Calculated properties

Crystal & Symmetry & System & Method & Remark & Result & experiment \\
\hline
TiSi2O6 & C222 & - & PBEsol & - & a-axis lattice constant 5.155 Å; b 9.434 Å; c-axis lattice parameter 5.826 Å; ρ 2.344 g cm⁻³; average distance from each atom to its closest neighbor 1.643 Å & - \\
LiRuZn$_2$ & Fm$\bar{3}$m & - & PBE & - & formation energy per atom -0.10 eV/atom & - \\
SnCdSeTe & P4/nmm & - & LDA & doubtful: it includes the strain energy of another functional's geometry & formation energy per atom -0.31 eV/atom & - \\
Li$_6$O$_2$ClBr & P4/mmm & under biaxial strain of +2% in the (001) plane & r²SCAN & - & average electron effective mass 0.44 mₑ & - \\
MnCoAs$_6$P$_2$ & P$\bar{3}$1c & - & PBE & - & highest spin moment of any atom 0.960 μB & - \\
CsRbFe$_4$As$_4$ & Cmmm & - & PET-OMat-S (machine-learned potential) & without LO-TO splitting & top zone-centre optical mode 295 cm^-1 & - \\
In$_2$SeS & P$\bar{6}$m2 & under biaxial strain of -2% in the (0001) plane & r2SCAN+D3(BJ) & - & calculated direct band gap 1.382 eV & - \\
rock-salt SnS & Fm-3m & - & PBEsol & - & Hill shear modulus 34.66 GPa; Young's modulus E in the Hill approximation 87.62 GPa; elastic stiffness coefficient c$_{11}$ 158.0 GPa; elastic stiffness coefficient c$_{12}$ 13.86 GPa; elastic stiffness coefficient c$_{44}$ 20.21 GPa; Voigt-Reuss-Hill Poisson ratio ν$_{VRH}$ 0.264 & SnS (Pnma): shear modulus = 14.5 GPa (ultrasonic pulse echo), Young's modulus = 39.6 GPa (ultrasonic pulse echo), Poisson's ratio = 0.251 (polycrystal, 97% dense, ultrasonic longitudinal and transverse speeds) \\
RhGe (rhodium monogermanide) & Pm$\bar{3}$m & sheared by +4.5% between the [110] and [001] axes & PET-MAD-S 1.6 (machine-learned potential) & - & elastic strain energy 2.519 meV atom⁻¹; shear component of the stress tensor 1.377 GPa & - \\
AlNbO$_4$ (aluminum orthoniobate) & P$\bar{4}$m2 & pressurized to 10 GPa & GLLB-SC & - & directional harmonic mean hole mass ⟨1/m$_h$*⟩⁻¹ 1.800 mₑ & - \\
GaAl$_2$B$_3$N$_6$ & P3m1 & sheared by +3% between the [11$\bar{2}$0] and [1$\bar{1}$00] axes & r²SCAN & doubtful & average electron effective mass 0.59 mₑ & - \\
Bi$_4$S$_3$Te$_3$ & R3m & - & PBE+D3(BJ) & without LO-TO splitting & top zone-centre optical mode 235 cm^-1 & - \\